According to LDA, a two-dimensional (2D) nanosheet of GeSSe (uniaxial ΔL/L_0 = -1.2% along the in-plane direction orthogonal to a shortest lattice vector) (remark: without LO-TO splitting) has a maximum zone-center phonon frequency (no LO-TO splitting) of 371 1/cm.
According to SevenNet-l3i5+D3(BJ) (machine-learned potential), ZrSn2Si3O12 [P1] (remark: without LO-TO splitting) has a maximum zone-center phonon frequency (no LO-TO splitting) of 1065 1/cm.
According to PBEsol, a two-dimensional (2D) nanosheet of BiSbTe₃ (-0.5% in-plane biaxial strain) (remark: without LO-TO splitting) has a maximum zone-center phonon frequency (no LO-TO splitting) of 173 1/cm.
According to PBEsol, Sr2HfSnO6 [C2/m] (remark: without LO-TO splitting) has a maximum zone-center phonon frequency (no LO-TO splitting) of 785 1/cm.
According to SevenNet-0+D3(BJ) (machine-learned potential), TaBiBa₂O₆ [R3̄] (-1.6% (0001) biaxial strain) (remark: without LO-TO splitting) has a maximum zone-center phonon frequency (no LO-TO splitting) of 780 1/cm.
At the PBEsol level, ZnNaP [P6₃mc] (remark: without LO-TO splitting) shows a maximum zone-center phonon frequency (no LO-TO splitting) of 335 1/cm.
At the PET-MAD-S 1.6 (machine-learned potential) level, SnSi₃ [Fmm2] (uniaxial strain ∥ [001]: +1%) (remark: without LO-TO splitting) shows a maximum zone-center phonon frequency (no LO-TO splitting) of 461 1/cm.
At the AM05 level, L12 TiPt3 [Pm-3m] (remark: doubtful: the differences between the cells may be largely numerical noise or rounding; without LO-TO splitting) shows a maximum zone-center phonon frequency (no LO-TO splitting) of 194 1/cm.
At the PET-MAD-S 1.6 (machine-learned potential) level, Hg4Se3Te [Cm] (remark: without LO-TO splitting) shows a maximum zone-center phonon frequency (no LO-TO splitting) of 170 1/cm.
At the MACE-MPA-0 (machine-learned potential) level, Al₃Ga₂BN₆ [P3m1] (remark: without LO-TO splitting) shows a maximum zone-center phonon frequency (no LO-TO splitting) of 1031 1/cm.
At the LDA level, SnFe₄Ti₂C [P4/mmm] (remark: without LO-TO splitting) shows a maximum zone-center phonon frequency (no LO-TO splitting) of 370 1/cm.
At the PBEsol level, marcasite-type RuSb₂ [Pnnm] (+0.75% (100) biaxial strain) (remark: without LO-TO splitting) shows a maximum zone-center phonon frequency (no LO-TO splitting) of 245 1/cm.
At the PBEsol level, wurtzite InN [P63mc] (+3% biaxial strain in the (0001) plane) (remark: without LO-TO splitting) shows a maximum zone-center phonon frequency (no LO-TO splitting) of 531 1/cm. In the lab, InN (F-43m) shows a highest zone-centre phonon of 457 cm⁻¹ (film, Raman scattering).
According to PBEsol, a sheet of GaS (remark: without LO-TO splitting) has a maximum zone-center phonon frequency (no LO-TO splitting) of 359 1/cm.
At the PBE level, Ti₂SnSrO₆ [Fm3̄m] (remark: without LO-TO splitting) shows a maximum zone-center phonon frequency (no LO-TO splitting) of 797 1/cm.
According to PBE+D3(BJ), SnSSe [P6₃mc] (remark: without LO-TO splitting) has a maximum zone-center phonon frequency (no LO-TO splitting) of 281 1/cm.
According to PBE+D3(BJ), MoWSe₂Te₂ [P6̄m2] (-0.75% (0001) biaxial strain) (remark: without LO-TO splitting) has a maximum zone-center phonon frequency (no LO-TO splitting) of 339 1/cm.
At the PBE level, AlYPAs [R3m] (remark: without LO-TO splitting) shows a maximum zone-center phonon frequency (no LO-TO splitting) of 341 1/cm.
According to PET-OMat-S (machine-learned potential), ZrV₄N₅ [R3̄m] (remark: without LO-TO splitting) has a maximum zone-center phonon frequency (no LO-TO splitting) of 589 1/cm.
At the vdW-DF-C09 level, zinc-blende AlN (+1% (111) biaxial strain) (remark: without LO-TO splitting) shows a maximum zone-center phonon frequency (no LO-TO splitting) of 641 1/cm. In experiments on AlN (F-43m), the highest zone-centre phonon is 646 cm⁻¹ (film, infrared spectroscopic ellipsometry).
At the MACE-MPA-0+D3(BJ) (machine-learned potential) level, Zn₄Cd₄STe₇ [Cm] (remark: without LO-TO splitting) shows a maximum zone-center phonon frequency (no LO-TO splitting) of 264 1/cm.
At the MACE-MPA-0 (machine-learned potential) level, Y3Ti2AlO9 [P-3m1] (remark: without LO-TO splitting) shows a maximum zone-center phonon frequency (no LO-TO splitting) of 802 1/cm.
At the rigid-ion Morse (force field) level, Ruddlesden-Popper SnSr₂O₄ [I4/mmm] (remark: without LO-TO splitting) shows a maximum zone-center phonon frequency (no LO-TO splitting) of 752 1/cm.
According to CHGNet 0.3.0 (machine-learned potential), CrHfO₂ [P321] (remark: without LO-TO splitting) has a maximum zone-center phonon frequency (no LO-TO splitting) of 539 1/cm.
At the PET-OMAD-S (machine-learned potential) level, MoVTaC₂ [R3m] (remark: without LO-TO splitting) shows a maximum zone-center phonon frequency (no LO-TO splitting) of 682 1/cm.
According to MACE-MPA-0 (machine-learned potential), VNbCSi [P4/mmm] (remark: without LO-TO splitting) has a maximum zone-center phonon frequency (no LO-TO splitting) of 484 1/cm.
At the PET-OMat-S (machine-learned potential) level, SnGeTe2 [P4/mmm] (+2% biaxial strain in the (100) plane) (remark: without LO-TO splitting) shows a maximum zone-center phonon frequency (no LO-TO splitting) of 72 1/cm.
According to PBE, GaAlIn₂O₆ [R3] (-3% (0001) biaxial strain, out-of-plane dimension fixed) (remark: without LO-TO splitting) has a maximum zone-center phonon frequency (no LO-TO splitting) of 694 1/cm.
According to PW91, PdNiSi [F4̄3m] (remark: without LO-TO splitting) has a maximum zone-center phonon frequency (no LO-TO splitting) of 339 1/cm.
At the PBEsol level, HfMo [Pm-3m] (on the lattice of TiMo) (remark: without LO-TO splitting) shows a maximum zone-center phonon frequency (no LO-TO splitting) of 226 1/cm.
According to PBEsol, TaV3C4 [Pm-3m] (remark: without LO-TO splitting) has a maximum zone-center phonon frequency (no LO-TO splitting) of 762 1/cm.
At the CHGNet 0.3.0 (machine-learned potential) level, Pr2ZnO4 [I4/mmm] (remark: without LO-TO splitting) shows a maximum zone-center phonon frequency (no LO-TO splitting) of 446 1/cm.